{"compound": "K2LiInSb2", "space_group": "Ibam, #72", "method": "DFT-HSE06", "calculated direct band gap [eV]": 0.98}
{"compound": "K2B2S3O13", "space_group": "P1, #1", "method": "DFT-HSE06", "calculated direct band gap [eV]": 7.88}
{"compound": "InTaS2", "space_group": "P-6m2, #187", "method": "r2SCAN+rVV10", "volume [Å³/atom]": 20.0}
{"compound": "Hf4Co2Cd2In3", "space_group": "P2/m", "method": "DFT-r2SCAN", "formation energy per atom [eV atom⁻¹]": -0.26}
{"compound": "Lu2MgTiO6", "space_group": "P2_1/c, #14", "method": "DFT-r2SCAN", "formation energy per atom [eV atom⁻¹]": -3.50}
{"compound": "LuNiBe2Si", "space_group": "I4mm, #107", "method": "DFT-r2SCAN", "formation energy per atom [eV atom⁻¹]": -0.41}
{"compound": "Bi2MgTiO6", "space_group": "Cm, #8", "method": "vdW-DF3-opt2", "volume [Å³/atom]": 13.8}
{"compound": "Ti2Co2Pt", "space_group": "Cmcm", "method": "DFT-r2SCAN", "maximum local magnetic moment [μ_B]": 1.29, "saturation magnetization [T]": 0.00, "Fermi-level spin polarization magnitude [%]": 0.0, "E(lowest non-FM order) − E(FM) [meV per magnetic atom]": -14}
{"compound": "LaCe2I2Br5", "space_group": "I4/mmm, #139", "method": "DFT-HSE06", "volume [Å³/atom]": 32.6}
{"compound": "Bi4Th3O8S4", "space_group": "I4/mmm, #139", "method": "DFT-HSE06", "calculated direct band gap [eV]": 1.30}
{"compound": "Sr4MnO6", "space_group": "I4/mmm", "method": "DFT-r2SCAN", "ρ [g/cc]": 5.23, "energy relative to the most stable decomposition products [meV/atom]": 5, "cohesive energy [eV atom⁻¹]": 5.34}
{"compound": "KNaMn2O4", "space_group": "Pmmn, #59", "method": "r2SCAN+U+rVV10", "ρ [g/cc]": 4.16, "energy relative to the most stable decomposition products [meV/atom]": 10}
{"compound": "Sm2MgCu2", "space_group": "P4/mbm, #127", "method": "the Hubbard-I limit (on PBEsol, with multiplets scaled to measurement)", "position of the empty 4f level relative to EF [eV]": 0.88, "rare-earth valence (Hubbard-I)": 3}
{"compound": "Y6NiGa2", "space_group": "Immm", "method": "DFT-r2SCAN", "maximum local magnetic moment [μ_B]": 0.18, "saturation magnetization [T]": 0.00, "Fermi-level spin polarization magnitude [%]": 0.0, "E(lowest non-FM order) − E(FM) [meV per magnetic atom]": -2.5}
{"compound": "CoZr4N4", "space_group": "P3m1, #156", "method": "DFT-r2SCAN", "formation energy per atom [eV atom⁻¹]": -1.46}
{"compound": "K2SiB6P", "space_group": "R-3m, #166", "method": "DFT-HSE06", "calculated bandgap [eV]": 3.23}